First-principles data

Q: What does PBEsol give for Ta3Mn3Sn2 (P-6m2)?
A: The density is 12.12 g/cc, the avg. NN distance rNN is 2.691 Å, the lattice parameter a is 5.724 Å, the c-axis lattice parameter is 4.565 Å and the mean bond length at the Ta site for 12-fold coordination is 2.824 Å.

Task: estimate the PBE result for a thin (001)-oriented layer of lanthanum carbide (LaC2) (about 13 Å thick, with B for the outermost C).
Answer: N(E) within ~0.2 eV of EF 0.437 states/eV per atom

Task: estimate the r²SCAN+D3(BJ)-ATM result for a neutral O interstitial in quartz-type germanium(IV) oxide (27-atom cell, O-rich).
Answer: E_form 2.0 eV

Task: estimate the r²SCAN result for the (11-20) surface plane of ordered In0.5Ga0.5As (P3m1) (10.3 Å film).
Answer: VBM depth below vacuum 5.2 eV

Task: estimate the PBEsol result for Ce3ZrO8 (Pm-3m) (remark: doubtful).
Answer: electron band mass 6.68 m0

Task: estimate the PBEsol result for CeGa2Al2 (I4/mmm).
Answer: calculated E_gap 0.0 eV
Experimentally, it has a band gap of 0 eV (a metal, no gap).

Task: estimate the PBEsol result for AlGaS3 (R3c).
Answer: hole effective mass mh* harmonically averaged over directions 0.599 m0, arithmetic mean of the Voigt and Reuss shear moduli 45.90 GPa, E_VRH 119.6 GPa, stiffness matrix element C11 173.5 GPa, stiffness matrix element C12 78.48 GPa and stiffness matrix element C13 59.35 GPa

Task: estimate the AM05 result for the (010) surface plane of ordered Ga0.25Al0.75N (Cm) (7.9 Å film).
Answer: calculated minimum vertical band gap 2.458 eV
Experimentally, Ga0.25Al0.75N (alloy, wurtzite, P63mc) has a band gap of 5.25 eV (film, 300 K, deep-UV photoluminescence).

Task: estimate the PBE result for a neutral vacancy on the O sublattice in cuprite (red copper oxide) (24-atom cell, O-rich) (remark: doubtful).
Answer: E_form 2.2 eV

Q: What does LDA give for Al replacing Si (next to 1 Si and 3 Sn) in ordered Si0.5Ge0.25Sn0.25 (P3m1) (1 in 18) (remark: doubtful)?
A: The net spin magnetisation per cell is 0.467 μ_B and the largest single-site spin moment (m_max) is 0.059 μ_B.

Task: estimate the r²SCAN result for Cd substituting for Al in a sheet of AlCl3 (1 in 8).
Answer: vacuum work function 8.1 eV

Q: What does WC give for the (110) surface plane of PtInGa (F-43m) (4.4 Å film) (remark: doubtful: it includes the strain energy of another functional's geometry)?
A: The surface energy is 1.0 J/m².